1. cesium hexafluorocobaltate(IV) (space group Fm-3m): DFT-LDA (remark: doubtful: the gap is so narrow that the bands may be crossed or inverted) computed band gap E_g 0.08 eV
2. SnSHCl (space group R3m): HSE06+D3(BJ) computed band gap E_g 0.54 eV
3. ordered MgS0.25Se0.5Te0.25 (space group Pmm2), under 2 GPa pressure: HSE06@PBE computed band gap E_g 2.82 eV
4. Fe6BSi2 (space group P-62m), +3% biaxial strain in the (0001) plane, other dimensions held: PBEsol+DMFT computed band gap E_g 0.00 eV
5. intermetallic TiRh7 (space group Fm-3m), (110) plane strained biaxially by -2%: GGA-PBEsol computed band gap E_g 0.00 eV
6. CaZnSSe (space group P6_3mc): SCAN computed band gap E_g 2.02 eV
7. intermetallic BaPdBi2 (space group Cmcm), lattice fixed to that of BaPdSb2: GGA-PBEsol computed band gap E_g 0.00 eV
8. TiNbN (space group P4/nmm), on the lattice of ZrNbN: mBEEF computed band gap E_g 0.00 eV
9. Sr2SnS3 (strontium tin sulfide) (space group Immm): B3LYP computed band gap E_g 2.61 eV
10. ordered NaAlAs0.75P0.25 (space group P1): r²SCAN computed band gap E_g 0.64 eV
11. post-aragonite CaCO3 (space group Pmmn), at 8 GPa: DD-RSH-CAM computed band gap E_g 8.66 eV
12. intermetallic Ti3RuZn2 (space group P4/mmm): r²SCAN+rVV10 computed band gap E_g 0.00 eV
13. ordered Nb3In0.5Ga0.5 (space group Pm-3), +2.4% strain applied along the [111] axis: r²SCAN computed band gap E_g 0.00 eV
14. intermetallic NpAl3 (space group Pm-3m), +3% strain applied along the [110] axis: LDA (VWN) (remark: not the ground state) computed band gap E_g 0.00 eV
15. SnAs4Se7 (space group P-3m1): HSE computed band gap E_g 0.49 eV
16. PdCo2PtGe2 (palladium cobalt platinum germanide) (space group Amm2): HSE12s computed band gap E_g 0.00 eV
17. Ir3PtPd (space group R3m), at 2.5 GPa: r²SCAN computed band gap E_g 0.00 eV
18. SrCuSeF (space group P4/nmm), +1.5% biaxial strain in the (001) plane, other dimensions held: HLE17 computed band gap E_g 2.18 eV; vs measured: SrCuSeF (P4/nmm): optical gap = 2.8 eV (at an unstated temperature, by optical transmission, on a film)
19. TlH2N (space group P2_1/m), +1.5% equibiaxial strain in (001), other strain components zero: vdW-DF2 (remark: doubtful: a control may not isolate what it is meant to, or may not be quite as described) computed band gap E_g 0.82 eV
20. Zn2PtO4 (space group Imma), Imma order with 46% unlike pairs: GGA-PBEsol (remark: doubtful: the gap is so narrow that the bands may be crossed or inverted) computed band gap E_g 0.11 eV
21. Ge2SeTe (space group R3m), R3m order with 40% unlike pairs: HSE computed band gap E_g 0.46 eV
22. Ba3ZnSe4 (space group R-3c), -0.8% uniaxial strain along [0001]: B1WC computed band gap E_g 2.74 eV
23. wolframite indium niobate, +1.6% strain applied along the [100] axis: DD-r²SCANH computed band gap E_g 5.32 eV
24. BiSb3As4Te4 (space group Cm): r²SCAN+rVV10 computed band gap E_g 0.00 eV
25. C4Cl4S3 (space group P-1): HSE06+D3(BJ) computed band gap E_g 3.04 eV
26. Hf2GaN (hafnium gallium nitride) (space group R3m): HSE computed band gap E_g 0.00 eV
27. PbSe (space group Pm-3m): HSE computed band gap E_g 0.00 eV; vs measured: PbSe (Fm-3m): band gap = 0.28 eV (300 K)
28. Y2NiPdAs2 (space group Pmc21): HSEsol computed band gap E_g 0.00 eV
29. intermetallic MgScCuZn (space group P4_2/mmc): r²SCAN computed band gap E_g 0.00 eV
30. CsRbCd2SbAs (space group P4mm): HISS computed band gap E_g 0.67 eV
31. TaMo2N3 (tantalum molybdenum nitride) (space group R32): HSE computed band gap E_g 0.00 eV
32. BaAg4Sb2 (barium silver antimonide) (space group R-3m): HSE computed band gap E_g 0.00 eV